Computed values

linear response in r2SCAN run on Sc3Bi2Se (Fddd) finished: electron-phonon coupling λ = 0.28
perturbation theory (r2SCAN) run on ScVO2(SeO3)2 (P2_1/c) finished: electronic permittivity, as AMSET was given it = 3.6
r²SCAN run on CrNi6Sn (P4/mmm) finished: volume = 11.7 Å³/atom
isotropic Eliashberg theory in r2SCAN run on Sc3SnN2 (P63/mmc) finished: superconducting temperature by isotropic Eliashberg theory in r2SCAN = 0.0 K
r2SCAN, harmonic run on rock salt scandium monoselenide, at: L finished: lowest optical phonon at Γ (negative if imaginary) by r2SCAN = 237 cm⁻¹, highest phonon at Γ without the LO shift by r2SCAN = 237 cm⁻¹, lowest phonon among the waves that double the cell (negative if imaginary) by r2SCAN = 38 cm⁻¹, most imaginary phonon (negative, or 0 if there is none) by r2SCAN = 0 cm⁻¹, top of the phonon spectrum by r2SCAN = 239 cm⁻¹, mean phonon frequency by r2SCAN = 154 cm⁻¹
r2SCAN+U run on CuFeO3 (copper iron oxide) (P2/m) finished: bulk modulus = 167 GPa
r²SCAN run on Eckstrom–Adcock carbide (Fe7C3) (P6_3mc) finished: formation energy = 0.20 eV/atom
Boltzmann equation in the hybrid HSE06 run on Mn4Nb2O9 (manganese niobium oxide) (P-3c1) (remark: without scattering by spins) finished: ratio of the best direction's lattice thermal conductivity to the worst's at 300 K by the Boltzmann equation in HSE06 = 1.25, lattice thermal conductivity in its worst direction at 300 K by the Boltzmann equation in HSE06 = 3.51 W/(m K), mean lattice thermal conductivity at 300 K by the Boltzmann equation in HSE06 = 3.80 W/(m K), mean lattice thermal conductivity in HSE06 at 300 K in grains of 50 nm = 2.6 W/(m K)
r²SCAN run on chalcopyrite CuGaTe2 (I-42d), temperature: 300 finished: lattice thermal conductivity along c at 300 K by the Boltzmann equation in r2SCAN = 11.80 W/(m K) [measured: thermal conductivity = 0.064 W/(cm K), or 6.4 W/(m K) (chalcopyrite)]
r2SCAN+U run on PbMnO(BO3) (Pnma) finished: density = 6.40 g/cm³, energy above competing phases = -29 meV/atom
r²SCAN run on LiCrPO4 (P2_1/m) finished: distance of the first peak above the first inflection = 4.0 eV
HSE06 run on RbInW2O8 (rubidium indium tungsten oxide) (P-3m1) finished: calculated least direct gap = 6.43 eV, density = 4.94 g/cm³, energy above competing phases = -18 meV/atom
r²SCAN run on Cu8SiS6 (Pmn21) finished: density = 5.24 g/cm³, energy above competing phases = 48 meV/atom, cohesive energy = 3.90 eV/atom [measured: density = 5.2 g/cm³ (theoretical density from X-ray cell)]
r²SCAN run on AlSiCN (P3m1) finished: density = 3.25 g/cm³, energy above competing phases = 40 meV/atom, cohesive energy = 6.09 eV/atom
r²SCAN run on CuAlTe2 (I-42d), temperature: 300 finished: lattice thermal conductivity along c at 300 K by the Boltzmann equation in r2SCAN = 9.74 W/(m K) [measured: thermal conductivity = 5.6 W/(m K) (300 K, less the electrons' part)]
r²SCAN run on Nb2VRu5B2 (niobium vanadium ruthenium boride) (P4/mbm) finished: magnetic moment = 0.00 μB/atom